Simulation summary

Q: What does r2SCAN meta-GGA give for FeCr2S4 (C2/m) (at 3 GPa)?
A: The cell parameter a is 11.55 Å, the lattice parameter b is 3.145 Å, the unit-cell edge length c is 5.656 Å, the density is 5.158 g cm⁻³, the average nearest-neighbor distance is 2.232 Å and the shortest bond length from Fe to its first coordination sphere is 2.239 Å.
In the lab, FeCr2S4 (C2/m) shows a = 12.84, b = 3.44, c = 5.94 Å (X-ray diffraction, on the paper's own axes). In the lab, FeCr2S4 (zolenskyite, C2/m) at ambient pressure shows a density of 4.09 g/cm³.